Calculated properties

formula, symmetry, case, method, result, experiment
cubic potassium lithium sulphate, "F-43m, cubic", -, r2SCAN meta-GGA, volume 16 Å3/atom, KLiSO4 (P63): volume 14.12 Å³/atom (diffraction)
orthorhombic Cu3In4, "Cmmm, orthorhombic", at the lattice parameters of Rh3In4, r2SCAN meta-GGA, electronic density of states near the Fermi level (within about 0.2 eV) 0.310 states/eV per atom, -